First-principles data

## ordered Sn₀.₂₅Ge₀.₇₅Se [No. 6], +1.5% equibiaxial strain in (001)
PBE0 results
computed band-gap energy: 1.9 eV

## cubic BaTiO₃
revTPSS results
volume: 13 Å³/atom
lab value: volume = 13.61 Å³/atom (diffraction)